DFT results

SevenNet-0 (machine-learned potential) run on cubic K2SiF6 in Fm-3m finished: V/N = 16 Å^3/atom [measured: volume = 14.95 Å³/atom (298 K, diffraction)]
PBE run on ordered Hf₀.₅Zr₀.₅N in P4/mmm finished: V/N = 12 Å^3/atom
PET-MAD-S 1.6+D3(BJ) (machine-learned potential) run on WSTe in P6̄m2, -2.4% equibiaxial strain in (0001) finished: V/N = 20 Å^3/atom
PBEsol run on L10 FeNi in P4/mmm finished: V/N = 11 Å^3/atom [measured: volume = 11.49 Å³/atom (diffraction)]
PBE run on AgAsF4 in Cmmm finished: V/N = 17 Å^3/atom
PBEsol run on La4Y2O9 in C2/m, at 5 GPa finished: V/N = 14 Å^3/atom
PBEsol run on LiBaP (lithium barium phosphide) in P6̄m2 finished: V/N = 25 Å^3/atom
SevenNet-0 (machine-learned potential) run on Sc6InN7 in R-3m, +2% biaxial strain in the (0001) plane finished: V/N = 12 Å^3/atom